Calculated properties

Co<sub>5</sub>Pt<sub>6</sub>Cu (Cmmm, No. 65)
functional: r2SCAN + spin-orbit coupling
Cu orbital moment for magnetization along the b axis: -0.006 Bohr magnetons
orbital moment per Cu atom (M ∥ c): 0.000 Bohr magnetons

AcAgHg (P-6m2, No. 187)
functional: r²SCAN
abs(C<sub>Q</sub>) for Hg: 361 MHz
Hg NQR frequency ν<sub>NQR</sub> (highest line): 181 MHz

lutetium nitride (LuN) (Fm-3m, No. 225), electrons in the conduction band
functional: HSE06 + spin-orbit coupling
S (900 K, doping 1e+18 cm⁻³): -467 uV/K
S (900 K, doping 1e+19 cm⁻³): -368 uV/K
S (900 K, doping 1e+20 cm⁻³): -184 uV/K

NiPtGe<sub>2</sub> (P2<sub>1</sub>/m, No. 11)
functional: r²SCAN
platinum electric field gradient (V<sub>zz</sub>): 10.1 ×10²¹ V/m²
Pt-site field-gradient asymmetry parameter: 0.42

La2Ni15Cu2 (R-3m)
functional: r2SCAN + spin-orbit coupling
MAE/V: 1.61 MJ/m³
anisotropy energy E<sub>ani</sub>: 0.16 meV per magnetic atom
anisotropy field B<sub>a</sub>: 12 T
dimensionless magnetic hardness (κ): 4.39
theoretical maximum energy product: 21 kJ/m³

K<sub>3</sub>Na<sub>2</sub>IrO<sub>6</sub> (C2/m, No. 12)
functional: r²SCAN
Fermi-level density of states g(E<sub>F</sub>) in the presence of SOC: 0.27 per eV per atom

Ba8Ni2Ag (C2/m)
functional: r²SCAN
nickel electric field gradient (V<sub>zz</sub>): -3.63 ×10²¹ V/m²
Ni-site field-gradient asymmetry parameter: 0.21
abs(C<sub>Q</sub>) for Ni: 14.2 MHz
Ni NQR frequency ν<sub>NQR</sub> (highest line): 7.17 MHz
silver electric field gradient (V<sub>zz</sub>): 3.88 ×10²¹ V/m²
Ag-site field-gradient asymmetry parameter: 0.92

calcium orthostannate (Ca<sub>2</sub>SnO<sub>4</sub>) (Cmce, No. 64), hole carriers
functional: HSE06 + spin-orbit coupling
S (300 K, doping 1e+18 cm⁻³): 744 uV/K
S (300 K, doping 1e+19 cm⁻³): 546 uV/K
S (300 K, doping 1e+20 cm⁻³): 349 uV/K
S (300 K, doping 1e+21 cm⁻³): 161 uV/K

vacancy-ordered double perovskite rubidium hexaiodoplatinate
functional: HSE06 + spin-orbit coupling
undoped thermopower S at 600 K with relaxation time inversely proportional to the DOS: -753 uV/K
undoped thermopower S at 900 K with relaxation time inversely proportional to the DOS: -527 uV/K

scheelite-type BaMoO4 (I41/a), interstitial Ba, in the growth that favours it most
functional: r2SCAN with HSE06 band edges
remark: further charges may be stable
formation energy at the VBM for charge state +2: -3.92 eV
formation energy at the VBM for charge state +1: 0.15 eV
formation energy at the VBM for charge state 0: 4.83 eV

Bi<sub>2</sub>W<sub>2</sub>O<sub>9</sub> (Pbcn, No. 60), Sn dopant on a Bi site (Sn<sub>Bi</sub>), at the allowed chemical potentials that minimize its formation energy
functional: r2SCAN with HSE06 band edges
formation energy ΔE<sub>f</sub> with the Fermi level at the center of the bandgap: 0.63 eV

half-Heusler ScNiBi, H interstitial (H<sub>i</sub>)
functional: HSE
remark: further charges may be stable
transition level (+/-) above E<sub>v</sub>: 0.10 eV
transition level (+/-) below E<sub>c</sub>: 0.16 eV

hematite (ferric oxide)
functional: r2SCAN + spin-orbit coupling
orbital moment per Fe atom (M ∥ c): 0.017 Bohr magnetons
Fe orbital moment for magnetization along the a axis: 0.017 Bohr magnetons

sodium orthogermanate (Na<sub>4</sub>GeO<sub>4</sub>) (P-1, No. 2), Sb dopant on a Ge site (Sb<sub>Ge</sub>), at the allowed chemical potentials that minimize its formation energy
functional: r2SCAN with HSE06 band edges
formation energy at the VBM for charge state +1: -2.11 eV
formation energy at the VBM for charge state 0: 1.13 eV
formation energy at the VBM for charge state -1: 4.54 eV

Ca<sub>2</sub>Ir<sub>2</sub>Sn (Immm, No. 71)
functional: r²SCAN
iridium electric field gradient (V<sub>zz</sub>): -20.7 ×10²¹ V/m²
Ir-site field-gradient asymmetry parameter: 0.05

Gd2CF2 (P-3m1)
functional: r²SCAN
Gd root mean square displacement (1D RMSD) at 298 K: 0.066 Å
C root mean square displacement (1D RMSD) at 298 K: 0.079 Å
F root mean square displacement (1D RMSD) at 298 K: 0.089 Å

InSe (0001) (P6<sub>3</sub>/mmc)/cubic C (110)
functional: r2SCAN+rVV10 with HSE06 band edges
VBO (InSe relative to C): 0.99 eV
CBO (InSe relative to C): -3.20 eV

Hf2Fe2Si2C (C2/m)
functional: r²SCAN
C13: 39.9 GPa

Ba5In2Bi (I4/mcm)
functional: r²SCAN
electron population outside the atomic regions per formula unit: 0.09

CaMg<sub>2</sub>(PO<sub>4</sub>)<sub>2</sub> (P-3, No. 147), calculated at 300 K
functional: r²SCAN
lattice thermal conductivity along the a axis within a single 100 nm grain: 3.0 W/m·K
b-axis lattice thermal conductivity of a single 100 nm grain: 3.0 W/m·K
lattice thermal conductivity κ<sub>L</sub> of an individual 100 nm crystallite along the c axis: 2.6 W/m·K

CaFe<sub>2</sub>Ge<sub>3</sub> (Cmcm, No. 63)
functional: r2SCAN + spin-orbit coupling
MAE/V: 0.017 MJ/m³
anisotropy energy E<sub>ani</sub>: 0.0054 meV per magnetic atom

Zn(OH)2 (P212121)
functional: r²SCAN
Zn root mean square displacement (1D RMSD) at 0 K: 0.047 Å
O root mean square displacement (1D RMSD) at 0 K: 0.064 Å
H root mean square displacement (1D RMSD) at 0 K: 0.126 Å

RbLiPa<sub>2</sub>Te<sub>5</sub> (I4/mcm, No. 140)
functional: HSE
calculated E<sub>g</sub>: 0.20 eV

Ag<sub>2</sub>CdGeS<sub>4</sub> (Pna2<sub>1</sub>, No. 33)
functional: GW (G0W0@r2SCAN)
calculated minimum direct band gap: 2.27 eV
calculated E<sub>gap</sub> with SO coupling: 2.24 eV
calculated minimum direct band gap with spin-orbit coupling: 2.24 eV
lab value: band gap = 2.32 eV (UV/vis/NIR diffuse reflectance)